potassium tetrathiophosphate [Pnma]; DFT-HSE06; calculated minimum direct band gap 4.03 eV
cinnabar (mercury(II) sulfide); HSE06+D3; calculated minimum direct band gap 2.20 eV; density 8.39 g/cm^3; signed distance to the hull of all other phases (positive above) -174 meV per atom [experiment: band gap = 2.0 eV (hexagonal, 300 K), density = 8.17 g/cm³ (red, hexagonal, 298 K)]
Ga$_{2}$Se$_{2}$S [Imm2]; DFT-HSE06; calculated minimum direct band gap 2.28 eV; calculated SOC-corrected band gap 2.25 eV
aluminium monoselenide [R3m]; DFT-HSE06; calculated minimum direct band gap 3.32 eV; calculated SOC-corrected band gap 2.40 eV; density 3.14 g/cm^3; signed distance to the hull of all other phases (positive above) -11 meV per atom
α-Ga4GeO8 [C2/m]; DFT-HSE06; calculated minimum direct band gap 4.21 eV; calculated SOC-corrected band gap 4.19 eV
Zr$_{3}$Ca$_{2}$O$_{8}$ [C2/m]; DFT-HSE06; calculated minimum direct band gap 5.51 eV; calculated SOC-corrected band gap 5.40 eV
defect chalcopyrite zinc gallium telluride; r2SCANh; calculated minimum direct band gap 2.06 eV; calculated SOC-corrected band gap 1.70 eV; density 5.53 g/cm^3; signed distance to the hull of all other phases (positive above) -17 meV per atom [experiment: band gap = 1.35 eV (defect chalcopyrite, 298 K, structure assignment uncertain), band gap = 1.35 eV (defect chalcopyrite, 298 K), density = 5.67 g/cm³ (defect chalcopyrite, structure uncertain)]
defect chalcopyrite Al$_{2}$HgTe$_{4}$; DFT-HSE06; calculated minimum direct band gap 1.96 eV
CdTl$_{2}$GeTe$_{4}$ [I-42m]; HSEsol; calculated minimum direct band gap 0.65 eV; calculated SOC-corrected band gap 0.47 eV; density 7.43 g/cm^3; signed distance to the hull of all other phases (positive above) -4 meV per atom
barium yttrium oxide [Pnma]; DFT-r2SCAN; calculated minimum direct band gap 3.86 eV
MgCaF$_{4}$ [C2/c]; DFT-HSE06; calculated minimum direct band gap 9.33 eV
sodium indate [R-3m]; HSE06+D3; calculated minimum direct band gap 3.90 eV; calculated SOC-corrected band gap 3.80 eV; density 5.92 g/cm^3; signed distance to the hull of all other phases (positive above) -184 meV per atom [experiment: band gap = 3.9 eV (rhombohedral delafossite, powder, diffuse reflectance spectroscopy), band gap = 3.9 eV (powder)]
Ag3PSe4 [Pmn21]; DFT-HSE06; calculated minimum direct band gap 1.31 eV; density 5.50 g/cm^3; signed distance to the hull of all other phases (positive above) -21 meV per atom
CdZn3S4 [I-42m]; DFT-HSE06; calculated minimum direct band gap 2.89 eV; calculated SOC-corrected band gap 2.86 eV; density 4.27 g/cm^3; signed distance to the hull of all other phases (positive above) 10 meV per atom [experiment: Cd0.25Zn0.75S (alloy, P63mc): band gap = 3.2 eV (film, optical absorption)]
MgCd4Te5 [I-4]; DFT-HSE06; calculated minimum direct band gap 1.92 eV
Ta$_{2}$LaNaO$_{7}$ [I-4m2]; DFT-HSE06; calculated minimum direct band gap 4.13 eV; density 6.53 g/cm^3; signed distance to the hull of all other phases (positive above) 46 meV per atom
MoSi2-type Al$_{2}$Os; HSE06+D3; calculated minimum direct band gap 2.17 eV; calculated SOC-corrected band gap 1.07 eV; density 10.22 g/cm^3; signed distance to the hull of all other phases (positive above) -123 meV per atom
SrZn2O3 [Immm]; DFT-HSE06; calculated minimum direct band gap 3.65 eV
MnZrO3 [R3c]; r2SCAN+U; calculated minimum direct band gap 3.65 eV; calculated SOC-corrected band gap 3.64 eV
AgCuTiTe3 [C2/m]; DFT-HSE06; calculated minimum direct band gap 0.77 eV
ordered Ba$_{0.2}$Sr$_{0.8}$O [C2/m]; DFT-HSE06; calculated minimum direct band gap 4.43 eV
CdCuAgSiTe$_{4}$ [I-4]; DFT-HSE06; calculated minimum direct band gap 1.17 eV
strontium hexafluorogermanate [R-3]; DFT-HSE06; calculated minimum direct band gap 9.01 eV
magnesium sulphite [Pnma]; DFT-HSE06; calculated minimum direct band gap 6.68 eV